Calculated properties

Calculations on indium gallium hafnium sulfide (InGaHfS<sub>5</sub>) (space group #164) with hybrid DFT (HSE06) yield a computed band gap of 1.47 eV.
As measured, Mn2O3 (bixbyite, Tl2O3 type, Ia-3) has a density of 5.032 g/cm³ (298 K, X-ray density). With r2SCAN+U, we obtain for manganese(III) oxide (Mn<sub>2</sub>O<sub>3</sub>) (space group #15) a density of 5.05 g/cm³ and an energy above competing phases of 35 meV/atom.
With r2SCAN+rVV10, we obtain for sodium bismuth sulfide (NaBiS<sub>2</sub>) (space group #227) a hole mass in the heaviest direction of 1.84 mₑ, a holes' distance to the next band at their edge of 0.22 eV, an electrons' least distance to the next band, among the states near their edge of 0.11 eV, a holes' least distance to the next band, among the states near their edge of 0.00 eV and a greatest mass of either carrier in any direction of 1.84 mₑ.
Calculations on Ba5Sb2O2 (space group P4/mmm) with DFT (r2SCAN) yield a net magnetic moment of 0.00 μB per atom.
Calculations on Mn4Se3S (space group Pmm2) with r2SCAN+rVV10 yield a mean electron effective mass of 0.85 electron masses.
Experimentally, Sb2O3 (phase not stated) has a density of 5.5 g/cm³ and a cohesive energy of 4.14 eV per atom (heats of formation). With DFT (r2SCAN), we obtain for antimony trioxide (Sb<sub>2</sub>O<sub>3</sub>) (space group #155) a density of 4.32 g/cm³, an energy above competing phases of 98 meV/atom and a cohesive energy of 4.03 eV/atom.
With DFT (r2SCAN), we obtain for the Pd-Pt-Ga compound PdPtGa (space group #62) a volume of 14.8 Å³ per atom.
With DFT (r2SCAN), we obtain for Hf3IrAu2Al3 (space group P-6) a density of 12.48 g/cm³, an energy above competing phases of 53 meV/atom, a cohesive energy of 5.65 eV/atom and a states at Fermi level of 0.35 per eV per atom.
Calculations on thallium actinium tin chloride (TlAcSnCl<sub>6</sub>) (space group #143) with r2SCAN+rVV10 yield a volume of 27.2 Å³ per atom.
Calculations on sodium beryllium arsenide (Na<sub>3</sub>Be<sub>4</sub>As<sub>4</sub>) (space group #187) (wavelength: 1550, thickness: 10) with DFT (PBE) yield a yellowness b* of -8, a chroma C* of 11, a share of sunlight that a flat surface absorbs of 68 %, a transmittance of daylight through a film 10 nm thick of 64 %, a width of the hyperbolic range of photon energy of 0.00 eV and a contrast of the reflectance between polarisations at 1550 nm of 5 points.
Calculations on magnesium palladium selenide (MgPd<sub>5</sub>Se) (space group #123) with phonons alone in r2SCAN, at 300 K yield a mean free path of electrons at 300 K in r2SCAN of 10.4 nm.
With r2SCAN+rVV10, we obtain for lead indium selenide (PbIn<sub>2</sub>Se<sub>4</sub>) (space group #66) a formation energy of -0.66 eV per atom.
Calculations on SiOS (space group #24) with DFT (r2SCAN) yield a volume of 18.5 Å³ per atom.
With r2SCAN+rVV10, we obtain for potassium palladium arsenide (K<sub>3</sub>Pd<sub>2</sub>As<sub>4</sub>) (space group #38) a spin polarisation of the current, negative for the minority spin of 0.0 %, a root-mean-square Fermi velocity of 2.71 10⁵ m/s, a lowest plasma frequency of any direction of 0.73 eV, a resistivity times mean free path of 47.5 10⁻¹⁶ Ω m², a resistivity times mean free path, along the best axis of 24.8 10⁻¹⁶ Ω m² and a resistivity times mean free path, along the worst axis of 131.4 10⁻¹⁶ Ω m².
Calculations on the Y-Ir-Zn compound Y<sub>2</sub>Ir<sub>2</sub>Zn (space group #127) with a learned potential, which relaxed it where DFT didn't yield a volume, as a learned potential alone relaxes it of 19.97 Å³ per atom, a formation energy, as a learned potential alone relaxes it of -0.606 eV per atom and an energy above rivals, as a learned potential alone relaxes it of 187 meV per atom.
In experiments on LiNbO2 (P63/mmc), the volume is 9.66 Å³/atom (diffraction). With rev-vdW-DF2, we obtain for lithium niobite (LiNbO<sub>2</sub>) (space group #194) a volume of 9.6 Å³ per atom.